As measured, FNa (Fm-3m) has a volume of 12.44 Å³/atom (303 K, diffraction). When rock-salt FNa (space group Fm-3m) (r2SCAN-optimized structure) is calculated with AFQMC (remark: in a supercell of 8 atoms, carried to the infinite crystal by the RPA), the average volume per atom is 12 Å^3/atom.

Measurements on RuTi (Pm-3m) find a volume of 14.47 Å³/atom (diffraction). We ran revPBE+D3 on CsCl-type RuTi and found that its average volume per atom is 14 Å^3/atom.